GaIn5As3Sb3 in Pmm2, uniaxially strained by +2.4% along [100]
functional: r2SCAN0
calculated minimum direct energy gap: 0.970 eV

C10H10O4S2 in P-1
functional: rVV10
calculated minimum direct energy gap: 2.850 eV

Pb3Te2Br2 in C2/m, +1.5% (001) biaxial strain
functional: HSE06
calculated minimum direct energy gap: 1.591 eV
median ħω of optical transitions: 3.536 eV

Zn2AlNSe2 in Cmc21
functional: HSE06
calculated minimum direct energy gap: 2.836 eV
mh* (harmonic average over directions): 0.475 m_0

enargite-type Cu3PSe4, uniaxially strained by +2% along [100]
functional: r2SCAN
calculated minimum direct energy gap: 0.333 eV
expt.: unstrained Cu3PSe4 (Pmn21): band gap 1.35 eV (optical band gap)

LuAlH6 in R-3m
functional: PBEsol+SOC
calculated minimum direct energy gap: 2.538 eV

shcherbinaite (V2O5), +4.5% [001]/[010] shear strain
functional: LDA
calculated minimum direct energy gap: 1.895 eV
expt.: unstrained V2O5 (Pmmn): smallest direct gap 2.3 eV (powder, diffuse reflectance)

TeS2 in P212121
functional: r2SCAN50
calculated minimum direct energy gap: 3.852 eV

NaSbSe2 in R-3m
functional: HSE06
calculated minimum direct energy gap: 1.488 eV
expt.: NaSbSe2 (Fm-3m): band gap 1.3 eV (298 K, approximate)

Ag2SiTe3 in Cc
functional: HSE06
calculated minimum direct energy gap: 1.051 eV

Rb3LiAg2Bi2 in Pm
functional: HSE06
calculated minimum direct energy gap: 1.376 eV

C8H6S2 in P21/c
functional: PBEsol+D3(BJ)
calculated minimum direct energy gap: 2.614 eV

Sn3ZnO4 in Amm2
functional: rVV10
calculated minimum direct energy gap: 1.921 eV

Al2Te3 in I41md, +3.6% strain along the [110] axis, no transverse cell relaxation
functional: SG4
calculated minimum direct energy gap: 1.825 eV
expt.: unstrained Al2Te3 (wurtzite, P63mc): optical gap 2.2 eV (300 K)

C4H9Cl2F3O3PTeSb in P21/c
functional: HISS+SOC
calculated minimum direct energy gap: 4.282 eV
mh* (harmonic average over directions): 3.124 m_0

YbCl2 in P-3m1
functional: DD-RSH-CAM
remark: 4f levels left out
calculated minimum direct energy gap: 8.125 eV

C20H18 in C2, at 1.5 GPa
functional: LDA
calculated minimum direct energy gap: 2.984 eV

C13H10N4O5 in C2, +1.5% (010) biaxial strain
functional: rVV10
calculated minimum direct energy gap: 1.748 eV

wurtzite-derived Mg2PN3, -2.4% (100) biaxial strain
functional: vdW-DF-C09
calculated minimum direct energy gap: 4.461 eV

MgHgZn3S5 in Imm2, same cell size and shape as MgHgZn3Se5
functional: HSE06
calculated minimum direct energy gap: 1.960 eV

Rb2SbSeCl5 in I4mm
functional: HSE06
calculated minimum direct energy gap: 1.188 eV
median ħω of optical transitions: 8.842 eV

C2H12F6N2Si in C2/c
functional: HSE06+D3(BJ)
calculated minimum direct energy gap: 9.100 eV

α-MoTe2
functional: r2SCAN0
calculated minimum direct energy gap: 2.212 eV
expt.: smallest direct gap 1.03 eV (room-temperature photoluminescence)

LiYO2 in P4/nmm, same cell size and shape as LiBiO2
functional: rev-vdW-DF2
calculated minimum direct energy gap: 1.742 eV